DFT results

In2Ga2AlSb5 in R3m; LDA; volume 30.3 Å³/atom
KAg2PO4 in I-42m; GGA-PBEsol; volume 14.1 Å³/atom
trigonal W₅Ta₄ in P3̄m1, no. 164; r²SCAN; volume 16.7 Å³/atom
Zr2SbP in P63/mmc; r²SCAN; volume 21.3 Å³/atom
orthorhombic AlIn₃ in Cmmm, no. 65; r²SCAN+SOC; volume 23.9 Å³/atom
rhombohedral Ge₃Si₇ in R3m, no. 160, biaxially strained by +0.75% in the (0001) plane; AM05; volume 21.2 Å³/atom
GaAsSiS in P3m1; HSE06+D3(BJ); volume 21.3 Å³/atom
tetragonal CdCN₂ in I4̄2d, no. 122, biaxially strained by -0.75% in the (100) plane; HISS; volume 16.7 Å³/atom; vs experimental value: unstrained CdCN2 (R-3m): volume = 13.10 Å³/atom (diffraction)
cubic Mn₇Pd in Fm3̄m, no. 225; LDA (remark: doubtful); volume 10.6 Å³/atom
tetragonal Hg₃MgS₄ in I4̄2m, no. 121; GGA-PBEsol; volume 24.6 Å³/atom
ZrNbSb in I4/mmm; r²SCAN+D3(BJ)+SOC; volume 20.8 Å³/atom
In5N2PAs2 in R3m, +2.4% biaxial strain in the (0001) plane; r²SCAN; volume 23.1 Å³/atom